First-principles data

magnesium boronitride (Mg3BN3) (P4/mmm) ([001] axis strained uniaxially by +0.5%) was studied in MS1, where its volume equals 10.7 Å³ per atom. Experiment gives unstrained Mg3BN3 (P63/mmc) a volume of 12.46 Å³/atom (diffraction).
MoReS6Ti (Cm) ([100] axis strained uniaxially by +3.6%) was studied in rev-vdW-DF2, where its volume equals 18.1 Å³ per atom.
Ge4MnNi3Sc2 (P-4m2) was studied in r²SCAN (remark: doubtful), where its volume equals 15.2 Å³ per atom.
Within PET-OMAD-S (machine-learned potential), CdMoN2 (P6_3mc) is found to have a volume of 11.7 Å³ per atom.
TiSn2O6 (P-31m) was studied in GGA-PBEsol, where its volume equals 11.3 Å³ per atom.
Within LDA, HfNi2Si2 (I4/mmm) ([110] axis strained uniaxially by +1%) is found to have a volume of 13.0 Å³ per atom.
Within GGA-PBEsol, scandium monophosphide (ScP) (P6_3/mmc) (initialized in the wurtzite phase) is found to have a volume of 22.4 Å³ per atom. In experiments on ScP (Fm-3m), the volume is 18.74 Å³/atom (diffraction).
AlPbTa4 (I422) was studied in LDA, where its volume equals 18.0 Å³ per atom.
AuBiCuSn2 (P3m1) was studied in GGA-PBEsol, where its volume equals 23.0 Å³ per atom.
Within r2SCAN+D3(BJ), P2SSe3 (Cm) is found to have a volume of 23.0 Å³ per atom.
As3Cs4In4P (P1) was studied in HSE06, where its volume equals 35.4 Å³ per atom.
lanthanum orthoferrite (LaFeO3) (Imma) was studied in HSE06, where its volume equals 12.1 Å³ per atom. Measurements on LaFeO3 (Pnma) find a volume of 12.11 Å³/atom (diffraction).
Within GGA-PBEsol, SrO (Pm-3m) (at 15 GPa) is found to have a volume of 13.0 Å³ per atom. Measurements on SrO (Fm-3m) at ambient pressure find a volume of 14.99 Å³/atom (diffraction).
CdS3SeSn3 (R3m) was studied in SevenNet-0 (machine-learned potential), where its volume equals 25.4 Å³ per atom.
Within r2SCAN+rVV10, NbSe4Zr (P2/m) ([001] axis strained uniaxially by -3%) is found to have a volume of 23.2 Å³ per atom.
Within SevenNet-l3i5 (machine-learned potential), Ag4Au3 (Immm) ([100] axis strained uniaxially by +1.5%) is found to have a volume of 18.1 Å³ per atom.